First-principles data

With DFT-LDA, we obtain for tetragonal CdSnO2 (space group P4/nmm) (P = 1.5 GPa) an electron band mass of 0.61 m_0.

Calculations on rhombohedral antimony(III) selenide with SevenNet-l3i5+D3(BJ) (machine-learned potential) yield a bulk modulus of 48 GPa. As measured, Sb2Se3 (Pnma) has a bulk modulus of 30 GPa (powder, pressure-volume equation of state).

With r²SCAN+rVV10, we obtain for monoclinic WTi2Se6 (space group C2/m) a mass density of 6.515 g/cm^3, a ⟨d_NN⟩ of 2.535 Å, a lattice parameter a of 17.99 Å, a lattice parameter b of 3.456 Å, a c of 6.179 Å and an angle β between the conventional lattice vectors a and c of 90.08 °.

With GGA-PBEsol, we obtain for tetragonal LiVF4 (space group I4_1/a) (alternating spin-up and spin-down (001) planes) a net magnetic moment μ of 0.00 μ_B/atom.

With r2SCAN meta-GGA, we obtain for tetragonal copper gallium selenide (CuGaSe2) (space group P4/mmm) a DOS near E_F (about ±0.2 eV) of 0.372 states/eV per atom and a Fermi-surface average of v_F of 7.713 10⁵ m/s.

Calculations on monoclinic In4Al2P5Sb (space group Cm) with PET-MAD-S 1.6 (machine-learned potential) yield an atomic volume of 25.2 Å³ per atom.

With TPSS, we obtain for tetragonal Pt2CuAl (space group P4/mmm) (+1.5% uniaxial deformation along [110]) a DOS near E_F (about ±0.2 eV) of 0.179 states/eV per atom and a Fermi-surface average of v_F of 6.379 10⁵ m/s.

With HSE06@PBE, we obtain for an ultrathin sheet of ordered W0.5Mo0.5Te2 (under an in-plane biaxial strain of +1.6%) (remark: doubtful: the k-points may have missed a band edge, or a crossing of bands) a computed energy band gap of 1.36 eV.

Calculations on Rb2VPAs (space group Immm) (at 4.5 GPa) with GGA-PBEsol yield a lattice parameter a of 4.629 Å, a lattice parameter b of 4.776 Å, a c of 10.89 Å, a mass density of 4.523 g/cm^3, a ⟨d_NN⟩ of 2.688 Å and a shortest V nearest-neighbour distance of 2.314 Å.

Calculations on an ultrathin sheet of magnesium iodide (MgI2) (uniaxial strain of +1.6% in the sheet plane, transverse to the shortest primitive vector, no Poisson relaxation) with HSE06@PBE yield a computed E_g^dir of 5.045 eV.

Calculations on orthorhombic Al3InSb2As2 (space group Pmm2) with SCAN yield an atomic volume of 27.1 Å³ per atom.

With r2SCAN meta-GGA, we obtain for Pd4GeSi (space group P-6) (-2.25% biaxial strain in the (0001) plane) a computed energy band gap of 0.00 eV.

With PET-MAD-S 1.6 (machine-learned potential), we obtain for AlCu (space group Fd-3m) an energy relative to the R-3m ordering of 43.12 meV per atom.

Calculations on LiLaVO4 (space group P4/nmm) (no spin) with r²SCAN+rVV10 (remark: doubtful) yield a DOS near E_F (about ±0.4 eV) of 0.414 states/eV per atom.

Calculations on monoclinic HgMnTe2 (space group Cm) with GGA-PBEsol yield a mean Hg-site bond distance (CN = 4) of 2.804 Å.

With PET-OMat-S (machine-learned potential), we obtain for orthorhombic Sr2HfZrO6 (space group Pmm2) an atomic volume of 14.4 Å³ per atom.